Simulation summary

We ran GGA-PBE on TaAl12 in Im-3, no. 204 and found that its cell length a is 7.669 Å, its ρ_calc is 3.716 g/cm³, its avg. NN distance rNN is 2.779 Å and its shortest interatomic distance is 2.779 Å.
When BiSbSeTe2 in P2/m, no. 10 is calculated with r2SCAN+D3(BJ), the cell length a is 7.369 Å, the lattice parameter b is 4.246 Å, the unit-cell parameter c is 10.50 Å and the interaxial angle β in the conventional cell is 103.5 degrees.
We ran r²SCAN on Ga_Si (site 4 of 5) in SnSi5Ge6 in Pm, no. 6 (1 in every 10 substituted) and found that its cell length a is 6.926 Å, its lattice parameter b is 3.979 Å, its unit-cell parameter c is 9.806 Å, its mean distance between the dopant and its 4 nearest neighbours is 2.435 Å and its per-atom volume change ΔV/V0 is 0.511 %.
Measurements on AlTaO4 (alumotantite, Pbcn) find a density of 7.47 g/cm³. We ran r²SCAN on AlTaO4 in P2/c and found that its cell length a is 4.525 Å, its lattice parameter b is 5.458 Å, its unit-cell parameter c is 4.887 Å, its ρ_calc is 7.483 g/cm³, its avg. NN distance rNN is 1.898 Å and its interaxial angle β in the conventional cell is 91.42 degrees.
When Sb_Zr in HfZrTiSe6 in P3m1, no. 156 (1 in every 4 substituted) is calculated with PBE+D3(BJ), the cell length a is 3.680 Å, the unit-cell parameter c is 17.86 Å, the mean distance between the dopant and its 6 nearest neighbours is 2.734 Å and the per-atom volume change ΔV/V0 is 1.375 %.
We ran r²SCAN on Al2B3N5 in R3m, no. 160 and found that its cell length a is 2.789 Å and its unit-cell parameter c is 34.22 Å.
When Bi_Sn in MgCu2Sn in P63/mmc, no. 194 (1 in every 6 substituted) is calculated with GGA-PBE, the cell length a is 4.499 Å, the unit-cell parameter c is 7.922 Å, the mean distance between the dopant and its 14 nearest neighbours is 3.078 Å and the per-atom volume change ΔV/V0 is 2.236 %.
We ran GGA-PBEsol on Pb substituting for Al (site 1 of 3) in Al3GaO6 in Cm (1 in 9) and found that its cell length a is 12.21 Å, its lattice parameter b is 3.036 Å, its unit-cell parameter c is 5.744 Å, its mean distance between the dopant and its 6 nearest neighbours is 2.293 Å and its per-atom volume change ΔV/V0 is 6.138 %.
When S_N (site 2 of 2) in Hf5C2N3 in C2/m, no. 12 (1 in every 9 substituted) is calculated with GGA-PBEsol, the cell length a is 5.628 Å, the lattice parameter b is 3.247 Å, the unit-cell parameter c is 13.37 Å, the mean distance between the dopant and its 6 nearest neighbours is 2.476 Å and the per-atom volume change ΔV/V0 is 3.043 %.
We ran GGA-PBEsol on N_C in BeSiCO in Pmm2, no. 25 (1 in every 8 substituted) and found that its cell length a is 2.980 Å, its lattice parameter b is 2.995 Å, its unit-cell parameter c is 3.968 Å, its mean distance between the dopant and its 4 nearest neighbours is 1.759 Å and its per-atom volume change ΔV/V0 is -0.654 %.
When Ga substituting for Si in NbWCSi in Pmm2 (1 in 8) is calculated with GGA-PBEsol, the cell length a is 2.842 Å, the lattice parameter b is 2.862 Å, the unit-cell parameter c is 6.613 Å, the mean distance between the dopant and its 10 nearest neighbours is 2.784 Å and the per-atom volume change ΔV/V0 is 0.531 %.
When Cd_Cu in AgCuS (silver copper sulfide) in Pnma, no. 62 (1 in every 8 substituted) is calculated with GGA-PBE, the cell length a is 8.682 Å, the lattice parameter b is 4.032 Å, the unit-cell parameter c is 6.671 Å, the mean distance between the dopant and its 3 nearest neighbours is 2.592 Å and the per-atom volume change ΔV/V0 is 4.599 %.
We ran GGA-PBEsol on TiV3O8 in C2/m, no. 12 and found that its cell length a is 9.099 Å, its lattice parameter b is 5.682 Å, its unit-cell parameter c is 4.552 Å, its ρ_calc is 4.639 g/cm³, its avg. NN distance rNN is 1.903 Å and its interaxial angle β in the conventional cell is 90.30 degrees.
When Pb_Cu in CuGaSiO4 in Cc, no. 9 (1 in every 6 substituted) is calculated with r²SCAN, the cell length a is 6.050 Å, the lattice parameter b is 10.65 Å, the unit-cell parameter c is 5.701 Å, the mean distance between the dopant and its 3 nearest neighbours is 2.368 Å and the per-atom volume change ΔV/V0 is 4.048 %.
Experimentally, Pd2Zn (Pnma) has a = 5.35, b = 4.14, c = 7.65 Å (on the paper's own axes). We ran GGA-PBE on Pd2Zn in Pnma, no. 62 and found that its cell length a is 5.404 Å, its lattice parameter b is 4.194 Å, its unit-cell parameter c is 7.846 Å, its ρ_calc is 10.39 g/cm³, its avg. NN distance rNN is 2.604 Å and its shortest interatomic distance is 2.598 Å.
We ran GGA-PBE on AuCuSn8 in C222, no. 21 and found that its cell length a is 6.488 Å, its lattice parameter b is 12.20 Å and its unit-cell parameter c is 6.459 Å.
When SnGeSi in P3m1, no. 156 is calculated with GGA-PBEsol, the cell length a is 4.144 Å and the unit-cell parameter c is 20.57 Å.
Experimentally, NaPb3 (Pm-3m) has a = 4.87 Å (L1_2). When NaPb3 in Pm-3m is calculated with GGA-PBEsol, the cell length a is 4.851 Å, the ρ_calc is 9.375 g/cm³, the avg. NN distance rNN is 3.430 Å and the shortest interatomic distance is 3.430 Å.
We ran GGA-PBEsol on BePbP2 in R3m, no. 160 and found that its cell length a is 3.867 Å, its unit-cell parameter c is 19.21 Å, its ρ_calc is 5.569 g/cm³, its avg. NN distance rNN is 2.299 Å and its mean nearest-neighbour distance of P is 2.220 Å.
We ran GGA-PBEsol on C_N in wurtzite boron nitride (1 in every 18 substituted) and found that its cell length a is 2.547 Å, its unit-cell parameter c is 4.222 Å, its mean distance between the dopant and its 4 nearest neighbours is 1.580 Å and its per-atom volume change ΔV/V0 is 0.799 %.
When Ba substituting for Sr in SrCaTi2O6 in I-42m (1 in 4) is calculated with GGA-PBE, the cell length a is 5.496 Å, the unit-cell parameter c is 7.899 Å, the mean distance between the dopant and its 12 nearest neighbours is 2.811 Å and the per-atom volume change ΔV/V0 is 1.023 %.
We ran GGA-PBE on As_O (next to 2 Pb) in Ba2ZrPbO6 in P4/mmm, no. 123 (1 in every 24 substituted) and found that its cell length a is 6.065 Å, its unit-cell parameter c is 4.445 Å, its mean distance between the dopant and its 2 nearest neighbours is 2.446 Å and its per-atom volume change ΔV/V0 is 4.344 %.
We ran GGA-PBEsol on MoAlSi in P3212, no. 153 and found that its cell length a is 4.718 Å, its unit-cell parameter c is 6.570 Å, its ρ_calc is 5.939 g/cm³, its avg. NN distance rNN is 2.572 Å and its shortest interatomic distance is 2.569 Å.
When MgZn2O3 in P3m1, no. 156 is calculated with r²SCAN, the cell length a is 3.253 Å and the unit-cell parameter c is 15.51 Å.